First-principles data

Crystal, Symmetry, System, experiment, Method, Remark, Result
HfSnS4, No. 11, -, -, SevenNet-0+D3(BJ) (machine-learned potential), without LO-TO splitting, ω_max(Γ) 324 cm-1
AgCuAl4, No. 156, "(11-20) face, 7.1 Å thin film", -, DFT (PBEsol), -, surface formation energy 1.2 J/m2
Sc4AgCu2Zn, No. 166, "neutral Ag vacancy (V_Ag), 32-atom supercell, elemental reference states", -, r2SCAN+SOC, -, formation enthalpy 1.2 eV
Rh3CuZn2, -, "(010) film, about 13 Å thick ({110} on the underlying cubic axes), with Ag for the outermost Cu", -, DFT (PBEsol), -, N(E) within ~0.2 eV of EF 1.229 states/eV per atom
AgSn2Sb, R-3m, "(11-20) surface, 6.3 Å film", -, SCAN+rVV10, doubtful: it includes the strain energy of another functional's geometry, surface formation energy 0.6 J/m2
ScGaO3, No. 194, "neutral O interstitial (O_i), 30-atom simulation cell", -, TPSS, -, theoretical widest gap in the density of states around EF 2.556 eV; theoretical occupied-unoccupied gap 2.556 eV
Y2Sc4InN7, No. 44, "neutral N vacancy (V_N) (site 4 of 7), 28-atom supercell, elemental reference states", -, DFT-LDA, doubtful: it includes the strain energy of another functional's geometry, formation enthalpy 4.1 eV
Ag6ZnSn2, No. 71, "(110) face, 5.7 Å thin film", -, DFT (PBEsol), -, work function Φ 4.5 eV
MgRuNiGa, No. 216, "(110) face, 6.3 Å thin film", -, optB86b-vdW, -, theoretical energy band gap 0.0 eV
Mg4NiCu, No. 124, "(101) face, 6.0 Å thin film", -, TM, -, work function Φ 3.8 eV
W5Mo3, No. 123, "(110) face, 8.9 Å thin film", -, HSE06 hybrid DFT, doubtful, N(E) within ~0.2 eV of EF 0.636 states/eV per atom
MoSi2 (moly disilicide), No. 62, "(001) face, 16.7 Å thin film", MoSi2 (I4/mmm): work function 4.73 eV, HSE06 hybrid DFT, -, work function Φ 3.7 eV
ZrB2 (zirconium boride), No. 164, "substitutional Pd on the Zr site (Pd_Zr), site fraction 1/18", -, r2SCAN meta-GGA, -, lattice constant a 3.163 angstrom; c 3.553 angstrom; avg. dopant–NN distance (12 neighbors) 2.568 angstrom; ΔV_atom/V_atom -0.238 %
AgBiSTe, No. 129, "(100) face, 11.7 Å thin film", -, r2SCAN meta-GGA, -, average nearest-neighbour interatomic distance 2.677 angstrom; extent of the slab's atomic coordinates along the surface normal 10.42 angstrom; smallest interatomic separation 2.526 angstrom
wurtzite indium(III) phosphide, -, "substitutional Cu on the In site (Cu_In), site fraction 1/24", "InP (P63mc): band gap 1.42 eV (nanostructure, 300 K, photoluminescence)", HSE06 hybrid DFT, -, theoretical widest gap in the density of states around EF 1.262 eV; theoretical occupied-unoccupied gap 0.000 eV
W2Mo3S6Se4, No. 8, -, -, r2SCAN+D3(BJ), -, lattice constant a 15.77 angstrom; b 3.224 angstrom; c 11.20 angstrom; theoretical density 6.794 g/cm^3; average nearest-neighbour interatomic distance 2.432 angstrom; lattice angle β of the conventional cell 92.23 deg
YTiCu3Pd3, No. 6, -, -, r2SCAN meta-GGA, doubtful: the cell and its end members may not have kept one structure, excess enthalpy over a mechanical mixture of Pmm2 YTiPd6 and Pmm2 YTiCu6 -25.45 meV per atom
MoPt2, No. 71, "(001) face, 8.3 Å thin film", -, r2SCAN meta-GGA, -, surface formation energy 2.4 J/m2
K7NaO4, No. 44, -, -, HSE06 hybrid DFT, -, excess enthalpy over a mechanical mixture of P42/mnm K2O and P42/mnm Na2O 12.77 meV per atom
Ga2PAs, -, "(110) film, about 10 Å thick", -, HISS, -, theoretical direct band gap 1.384 eV
2H-elemental silver, -, "(10-11) face, 8.8 Å thin film", Ag (Fm-3m): mean surface energy 1.14 J/m², EAM (force field), -, surface formation energy 0.7 J/m2
RuAl5, I4/mcm, "neutral Al interstitial, 24-atom cell, Ru-rich", -, LAK, doubtful: it includes the strain energy of another functional's geometry, formation enthalpy 1.3 eV
Mg5CuZn4, P4/mmm, "neutral Mg vacancy (site 3 of 3), 40-atom cell, from the pure elements", -, SevenNet-0 (machine-learned potential), -, formation enthalpy 0.5 eV
Ti6C5F, No. 12, "neutral C vacancy (V_C) (site 2 of 3), 36-atom simulation cell", -, DFT (PBEsol), -, N(E) within ~0.4 eV of EF 0.346 states/eV per atom
Rb3Ag3SbSe8, No. 1, dopants on nearby sites, -, r2SCAN+D4, doubtful: the reference from which the result counts may be unsound, binding energy Eb of the defect pair (negative for attraction) 0.653 eV
BiIn3Te6, No. 11, -, -, r2SCAN+D3(BJ), -, lattice constant a 12.47 angstrom; b 4.263 angstrom; c 13.87 angstrom; theoretical density 6.639 g/cm^3; average nearest-neighbour interatomic distance 2.866 angstrom; lattice angle β of the conventional cell 116.4 deg
Zr5S2Se8, No. 12, -, -, mTASK, -, theoretical widest gap in the density of states around EF 1.258 eV; theoretical occupied-unoccupied gap 1.258 eV
Cd5STe4, Cm, "Se substituting for Te (site 4 of 4), 1 in 12", -, r2SCAN meta-GGA, -, lattice constant a 14.99 angstrom; b 4.527 angstrom; c 11.07 angstrom; avg. dopant–NN distance (4 neighbors) 2.683 angstrom; ΔV_atom/V_atom -1.299 %
Zr4CoPd, No. 124, "(101) face, 6.2 Å thin film", -, PET-OMat-S (machine-learned potential), -, surface formation energy 1.6 J/m2
HfZr4Ti2N7, No. 160, "substitutional C on the N site (C_N) (site 2 of 7), x_C = 4.76%", -, r2SCAN+SOC, -, N(E) within ~0.4 eV of EF 0.348 states/eV per atom
Au5AgGa, No. 123, -, -, r2SCAN meta-GGA, -, N(E) within ~0.4 eV of EF 0.280 states/eV per atom
Zr7CN6, No. 12, -, -, optB88-vdW, -, N(E) within ~0.4 eV of EF 0.319 states/eV per atom